r2SCAN+rVV10 gives LiScSe2 (I41/amd) a lowest optical phonon frequency at Γ of 84 cm^-1 and a maximum zone-center phonon frequency with LO-TO splitting of 337 cm^-1. r2SCAN+rVV10 predicts that hexagonal Ni₂SbTe₂ (P6₃/mmc) has a transport spin polarization (negative if minority spins dominate) of 0.0 %, an RMS Fermi velocity v_F,rms of 4.99 10⁵ m/s, a lowest Drude plasma frequency in any crystal direction of 2.67 eV, a resistivity × mean free path (ρλ) of 19.3 10⁻¹⁶ Ω m², a ρλ figure of merit along the optimum axis of 15.7 10⁻¹⁶ Ω m² and a resistivity–mean free path product along the least favorable axis of 35.5 10⁻¹⁶ Ω m². DFT (r2SCAN) gives trigonal Tl₃In₃TeS₂ (P31m) a magnetic moment of 0.0 μB/atom. DFT (r2SCAN) gives trirutile ZnSb₂O₆ a calculated density of 6.60 g/cc, an energy above the lowest-energy combination of other phases of -117 meV/atom and an atomisation energy per atom of 4.23 eV per atom. In the lab, it shows a density of 6.73 g/cm³ (ordoñezite, calculated from X-ray cell). hybrid DFT (HSE06) gives rhombohedral CaAgCl₃ (R3̄c) a theoretical band gap of 5.0 eV. DFT (PBEsol) predicts that tetragonal TiMoH₄ (P4/mmm) has a cell volume per atom of 7 A^3/atom. DFT (r2SCAN) gives L10 PdZn (P4/mmm) a ρ_ph(300 K) along the best-conducting direction (r2SCAN) of 2.70 uOhm cm, a ratio of the largest to the smallest principal resistivity calculated with r2SCAN of 1.85, a phonon-limited electrical resistivity at 77 K from the Ziman formula of 0.71 uOhm cm, a r2SCAN relative temperature coefficient of the electron-phonon resistivity, d(ln ρ)/dT, at 300 K of 0.35 % per K, a Drude momentum relaxation time at T = 300 K calculated with r²SCAN of 22.8 fs and an intraband plasma energy at the r2SCAN level of 7.43 eV. r2SCAN+rVV10 gives orthorhombic ThTaN₃ (Pnma) a cell volume per atom of 13 A^3/atom. hybrid DFT (HSE06) gives monoclinic NaLaCd₂O₄ (P2/m) a theoretical band gap of 3.1 eV. hybrid DFT (HSE06) gives rhombohedral ZnAlSbSe (R3m) a magnetic moment of 0.0 μB/atom. r2SCAN+rVV10 predicts that rhombohedral Zr₄C₂NH (R3̄m) has a theoretical band gap of 0.0 eV. DFT (r2SCAN) gives monoclinic CaB₂O₄ (C2/c) (remark: without LO-TO splitting) a highest phonon wavenumber at q = 0 (without LO–TO splitting) of 1499 cm^-1. anisotropic Eliashberg theory in r2SCAN predicts that orthorhombic TiBi₂ (Fddd) has a r2SCAN superconducting critical temperature from the anisotropic Eliashberg equations of 0.0 K. DFT (r2SCAN) predicts that monoclinic PbLu₂F₈ (C2/m) has a magnetic moment of 0.0 μB/atom. DFT (r2SCAN) gives orthorhombic RbNbO₂Cl₂ (Amm2) a ΔH_f of -2.4 eV per atom. DFT (r2SCAN) predicts that NiAs-type TiSb has a solar absorption efficiency of a flat surface of 52 %, a plasmonic quality factor −ε_1/ε_2 at 633 nm of 0.00, a spectral reflectance at 633 nm of 46 % and a luminous transmittance in daylight (10 nm film) of 24 %. r2SCAN+rVV10 gives orthorhombic Pt₆HgIn₅ (Imm2) a largest plasma energy ħω_p along any direction of 7.95 eV and a plasma frequency anisotropy (ω_p,max − ω_p,min) of 5.18 eV. r2SCAN+rVV10 gives rhombohedral Rb₂K₂ZnSb₂ (R3̄m) a cell volume per atom of 44 A^3/atom. r2SCAN+rVV10 predicts that orthorhombic BN (Immm) has a cell volume per atom of 7 A^3/atom. Measurements on BN (F-43m) find a volume of 5.91 Å³/atom (diffraction). DFT (r2SCAN) predicts that BeWN2 (P63mc) has an electron band mass of 1.26 m0. G0W0@r2SCAN gives triclinic PtSc₆Br₁₀ (P1̄) (start: r²SCAN) a minimum direct gap from r²SCAN-based G₀W₀ of 1.61 eV and an offset of the smallest direct gap above the band gap in G0W0 starting from r2SCAN of 0.13 eV. DFT (r2SCAN) gives Hf2Nb5Ag (P4/mmm) a calculated density of 10.22 g/cc, an energy above the lowest-energy combination of other phases of 25 meV/atom, an atomisation energy per atom of 5.98 eV per atom and a density of states at the Fermi energy of 1.03 per eV per atom. r2SCAN+rVV10 gives InNbOF4 (P21/c) a calculated density of 4.51 g/cc, an energy above the lowest-energy combination of other phases of 10 meV/atom and an atomisation energy per atom of 5.14 eV per atom. r2SCAN, from the optical spectrum gives orthorhombic Sr₂In (Pnma) a Drude plasma energy ħω_p of 1.57 eV. r2SCAN+rVV10 gives rhombohedral Cs₂B₁₂Br₁₂ (R3̄) a cell volume per atom of 25 A^3/atom. DFT (r2SCAN) predicts that trigonal ZnGa₂TiN₄ (P3m1) has a magnetic moment of 0.0 μB/atom. DFT (r2SCAN) predicts that hexagonal TaNb₂InC₂ (P6₃/mmc) has a magnetic moment of 0.0 μB/atom. r2SCAN+rVV10 predicts that tetragonal HgMnS₂ (P4̄m2) has a ΔH_f of -0.6 eV per atom. r2SCAN, averaged at 300 K predicts that NbSe2I2 (C2/m) has an average effective mass of holes of 1.90 m0. DFT (r2SCAN) predicts that monoclinic Li₂B₂Se₅ (C2/c) has a theoretical E_g^dir of 2.13 eV. r2SCAN+rVV10, averaged at 300 K gives C5H4 (C2/m) an average effective mass of holes of 0.49 m0. r2SCAN+rVV10 predicts that LaCu2In (Fm-3m) has a magnetic moment of 0.0 μB/atom.